Calculated properties

Formula & Space group & Case & Functional & Remark & Result & experiment \\
\hline
CdIn2GeO6 & R-3 & on the lattice of CdIn2SnO6 & PBEsol & - & calculated direct gap E$_g$,dir 0.482 eV & - \\
GaAl2B2Sb5 & Imm2 & - & LDA & - & mean atomic volume 24 Å³ per atom & - \\
cubic AgIn$_2$ & Fm$\bar{3}$m, no. 225 & - & BEEF-vdW & - & mean atomic volume 27 Å³ per atom & AgIn2 (I4/mcm): volume 22.17 Å³/atom (diffraction) \\
monoclinic W$_2$OF$_8$ & C2/m, no. 12 & +2.4% biaxial strain in the (001) plane & r2SCAN+rVV10 & - & lowest zone-center optical phonon frequency (negative if imaginary) 23.72 cm⁻¹ & - \\
monoclinic BeZnTeSe & Cc, no. 9 & - & PBEsol+D3 & doubtful & electron band mass 0.15 mₑ & - \\
tetragonal Pt$_2$AgIn & P4/mmm, no. 123 & - & LDA & - & calculated electronic band gap 0.0 eV & - \\
BaMgPd2Al2 & P-3m1 & - & PBEsol & - & DOS within ~0.2 eV of E$_F$ 0.590 states/eV per atom & - \\
triclinic W$_8$NbMo & P$\bar{1}$, no. 2 & -1.5% biaxial strain in the (001) plane & HSE12s+SOC & doubtful & DOS within ~0.2 eV of E$_F$ 0.310 states/eV per atom & - \\
orthorhombic Ta$_3$NbW$_2$Ru$_2$ & Pmm2, no. 25 & - & PBEsol & without LO-TO splitting & highest optical phonon frequency at Γ 238 cm⁻¹ & - \\
monoclinic Mo$_2$W$_2$Se$_3$S$_5$ & Cm, no. 8 & - & LDA & - & calculated electronic band gap 0.7 eV & - \\
rhombohedral Cu$_5$Ge & R32, no. 155 & +1.6% biaxial strain in the (0001) plane & LDA & - & calculated electronic band gap 0.0 eV & - \\
rhombohedral Nb$_2$V$_3$Al & R$\bar{3}$m, no. 166 & +2.4% biaxial strain in the (11-20) plane, other dimensions held & r2SCAN & without LO-TO splitting & highest optical phonon frequency at Γ 414 cm⁻¹ & - \\
orthorhombic MgZr$_3$Ir$_2$NiAl$_2$ & Amm2, no. 38 & - & BEEF-vdW & - & DOS within ~0.2 eV of E$_F$ 0.677 states/eV per atom & - \\
rhombohedral Ti$_2$ZrMo$_2$ & R$\bar{3}$m, no. 166 & - & r2SCAN & - & room-temperature resistivity 63 μΩ-cm & - \\
trigonal CsYSe$_2$ & P$\bar{3}$m1, no. 164 & - & PET-OMAD-S+D3(BJ) (machine-learned potential) & - & isotropic shear modulus μ (Hill approximation) 22.31 GPa; Young's modulus (Voigt–Reuss–Hill average) 56.67 GPa; single-crystal elastic constant C11 66.76 GPa; single-crystal elastic constant C12 26.45 GPa; single-crystal elastic constant C13 23.71 GPa; single-crystal elastic constant C33 90.99 GPa & - \\
rhombohedral Ti$_4$Rh & R$\bar{3}$m, no. 166 & - & MACE-MPA-0 (machine-learned potential) & - & ΔH$_f$ -0.3 eV per atom & - \\
hexagonal ScAuO$_2$ & P6$_3$/mmc, no. 194 & - & r2SCAN & - & mean atomic volume 14 Å³ per atom & - \\
rhombohedral In$_4$N$_3$Sb & R3m, no. 160 & - & r2SCAN & - & DOS within ~0.2 eV of E$_F$ 0.175 states/eV per atom & - \\
orthorhombic NbTi$_3$C$_4$ & Pmmm, no. 47 & - & SCAN & - & DOS within ~0.2 eV of E$_F$ 0.226 states/eV per atom & - \\
tetragonal SrMn$_2$As$_2$ & I4/mmm, no. 139 & at 0.5 GPa & PBEsol & without LO-TO splitting & highest optical phonon frequency at Γ 263 cm⁻¹ & - \\
tetragonal CsRbH$_2$Cl$_4$ & I422, no. 97 & - & PBEsol+D3(BJ) & - & mean atomic volume 25 Å³ per atom & - \\
trigonal CsYHgF$_6$ & P312, no. 149 & +2% uniaxial strain along [0001], other dimensions held & r2SCAN & - & mean distance to the closest neighbouring atom 2.298 Å; minimum distance from Hg to its nearest neighbors 2.319 Å; maximum first-shell Hg–neighbour separation r$_{max}$ 2.319 Å & - \\
CaTe & F-43m & - & r2SCAN & - & mean atomic volume 45 Å³ per atom & CaTe (Fm-3m): volume 31.93 Å³/atom (diffraction) \\
CdGaSbS & R3m & -2.4% biaxial strain in the (11-20) plane, other dimensions held & MS-PBEl & - & strain-induced change in total energy 12.91 meV per atom; average in-plane normal stress (+ tensile, − compressive) -3.263 GPa & - \\